Calculated properties

MACE-MPA-0 (machine-learned potential) predicts that Ti4Ir [I4/m, No. 87] has an energy of formation of -0.5 eV per atom.
SevenNet-0 (machine-learned potential) predicts that Hf2Zr2CuZnGa2 [R3m, No. 160] (4/4 SL) has an energy of formation of -0.4 eV per atom.
HSE06 gives RbK2Cu3P2 [R-3m, No. 166] an energy of formation of -0.4 eV per atom.
PBEsol predicts that Ba3PtPd4Au4 [P2, No. 3] (2/2 SL) has an energy of formation of -0.6 eV per atom.
PBEsol+D3 predicts that Ba2CaMgPb2 [P2_1/c, No. 14] (2/2 SL) (remark: doubtful: it includes the strain energy of another functional's geometry) has an energy of formation of -0.6 eV per atom.
MACE-MPA-0 (machine-learned potential) gives Ta2Cu3Ni3 [P-6m2, No. 187] an energy of formation of -0.1 eV per atom.
PET-OMat-S (machine-learned potential) predicts that V2IrRh [Cmmm] (1 + 1 superlattice) has an energy of formation of -0.4 eV per atom.
r²SCAN gives Sr3MgSe2S2 [P4mm, No. 99] (4/4 SL) an energy of formation of -2.1 eV per atom.
PET-OMAD-S+D3(BJ) (machine-learned potential) gives CsKBa2Sb2 [P-3m1] (1 + 1 superlattice) an energy of formation of -0.9 eV per atom.
r2SCAN+rVV10 gives TaNb3Ni4 [I4mm, No. 107] an energy of formation of -0.2 eV per atom.
rMS-RPBEl predicts that PbMgSnTe3 [P3m1, No. 156] (remark: doubtful: it includes the strain energy of another functional's geometry) has an energy of formation of -0.5 eV per atom.
PBEsol predicts that Hf4In [Immm] has an energy of formation of -0.1 eV per atom.
vdW-DF gives Ca2HfTiSb4 [P2_1/m, No. 11] (2/2 SL) (remark: doubtful: it includes the strain energy of another functional's geometry) an energy of formation of -0.7 eV per atom.
LAK gives TaPd5 [C2/m, No. 12] (remark: doubtful: it includes the strain energy of another functional's geometry) an energy of formation of -0.3 eV per atom.
PBEsol predicts that Cu2AlInBr8 [C2, No. 5] (1/1 SL) has an energy of formation of -0.9 eV per atom.
optB88-vdW predicts that CuAgO3 [C2, No. 5] (1/1 SL) (remark: doubtful: it includes the strain energy of another functional's geometry) has an energy of formation of -0.4 eV per atom.
SevenNet-0+D3(BJ) (machine-learned potential) gives LiNbO3-type zinc tin trioxide [R3c, No. 161] an energy of formation of -1.6 eV per atom.
MACE-MPA-0 (machine-learned potential) gives Mg4PdPtCu6 [R-3m, No. 166] (2/2 SL) an energy of formation of -0.3 eV per atom.
PET-OMat-S (machine-learned potential) gives CoRuCuAl2 [P4mm, No. 99] (1/1 SL) an energy of formation of -0.3 eV per atom.
OFR2 gives CaCdGa3 [I-4m2] (remark: doubtful: it includes the strain energy of another functional's geometry) an energy of formation of -0.4 eV per atom.
rev-vdW-DF2 gives a nanosheet of PbZnSe2 an energy of formation of -0.3 eV per atom.
In experiments on Ta2C (P-3m1), the formation enthalpy is -203 kJ/mol (298 K). r²SCAN predicts that alpha-ditantalum carbide has an energy of formation of -0.7 eV per atom.
MACE-MPA-0 (machine-learned potential) predicts that Hf2Sc2IrNi2Zn [R-3m, No. 166] (2/2 SL) has an energy of formation of -0.6 eV per atom.
N12 predicts that BaSrGaNbO6 [F-43m, No. 216] (1/1 SL) has an energy of formation of -2.7 eV per atom.
PET-OMat-S (machine-learned potential) predicts that Cd2ZnHgS4 [Pm, No. 6] (1/1 SL) has an energy of formation of -0.5 eV per atom.
MS0 predicts that Sc2Hf4AsP [C2/m, No. 12] (2/2 SL) (remark: doubtful: it includes the strain energy of another functional's geometry) has an energy of formation of -0.7 eV per atom.
PBEsol gives Rb2InCuCl6 [Fm-3m] an energy of formation of -1.4 eV per atom.
PBEsol gives zircon scandium orthovanadate an energy of formation of -3.0 eV per atom.
When TiS2 (P-3m1) is measured, the formation enthalpy is -407 kJ/mol, or -1.406 eV/atom (powder, thermochemical tables of Kubaschewski et al.). r²SCAN gives cubic TiS2 [Fd-3m] an energy of formation of -1.5 eV per atom.
TM predicts that B2 MgLi (remark: doubtful: it includes the strain energy of another functional's geometry) has an energy of formation of -0.1 eV per atom.
MACE-MPA-0 (machine-learned potential) predicts that Ta2NiIrP2 [P2_1/m, No. 11] (4/4 SL) has an energy of formation of -0.7 eV per atom.
LAK gives HfZrSe2Te2 [P-3m1, No. 164] (2/2 SL) (remark: doubtful: it includes the strain energy of another functional's geometry) an energy of formation of -1.2 eV per atom.